DFT results

We ran HSE03 on YPd [#63] and found that its V/N is 22 A^3/atom.
When Bi2WO6 [Aea2] is calculated with r2SCAN+SOC, the V/N is 14 A^3/atom. In the lab, Bi2WO6 (Pca21) shows a volume of 13.55 Å³/atom (diffraction).
We ran HSE06 on Ru2IrSi3 [P4/mmm] and found that its mean density of states in a window of roughly ±0.2 eV centred on E$_{F}$ is 0.310 states/eV per atom, its C11 is 243.5 GPa, its C12 is 436.5 GPa, its C13 is 184.6 GPa, its C33 is 470.5 GPa and its C44 is 101.0 GPa.
We ran PBEsol on Ti$_{4}$IrAu [#123] and found that its B$_{0}$ is 168 GPa.
When Mo4ZnAlC2 [P-6m2] is calculated with SOGGA11, the V/N is 13 A^3/atom.
We ran PBEsol on W$_{2}$IrNi [#47] and found that its mean density of states in a window of roughly ±0.2 eV centred on E$_{F}$ is 0.708 states/eV per atom, its mean Fermi speed is 3.702 10⁵ m/s, its Hill-averaged shear modulus G$_{H}$ is 142.3 GPa, its VRH-averaged elastic modulus E is 372.3 GPa, its unscreened plasma energy averaged over polarisation directions is 5.596 eV and its ρ$_{0λ}$ averaged over transport directions is 8.961 10⁻¹⁶ Ω m².
We ran rev-vdW-DF2 on SrZnO2 [Cmcm] and found that its directional harmonic mean hole mass ⟨1/m$_{h}$*⟩⁻¹ is 1.093 m₀.
We ran vdW-DF-cx on Y$_{2}$MnRe$_{3}$Al$_{4}$C$_{2}$ [#69] (lattice fixed to that of Y$_{2}$MnFe$_{3}$Al$_{4}$C$_{2}$) and found that its net magnetization is 0.1 Bohr magnetons per atom.